## (010)-oriented VW$_{2}$Si$_{6}$ surface (space group C2/m, #12), 4.5 Å slab
GGA-PBE results
electronic DOS in a window of about ±0.2 eV centered on the Fermi energy: 0.663 states/eV per atom

## W$_{3}$Re (space group Immm, #71)
GGA-PBEsol results
electronic DOS in a window of about ±0.2 eV centered on the Fermi energy: 0.642 states/eV per atom
avg. Fermi velocity v$_{F}$: 6.230 10⁵ m/s

## CaCo$_{2}$As$_{2}$ (space group I4/mmm, #139)
GGA-PBE results
electronic DOS in a window of about ±0.2 eV centered on the Fermi energy: 0.552 states/eV per atom
degree of spin polarisation around E$_{F}$: 21.31 %
maximum atom-resolved spin moment: 0.655 Bohr magnetons
measured: ordered moment 0.37 μB (for Co, 10 K, saturation magnetisation)

## C54 TiGe2 (space group Fddd), (001) surface, 11.0 Å film
DFT-LDA results
electronic DOS in a window of about ±0.2 eV centered on the Fermi energy: 0.774 states/eV per atom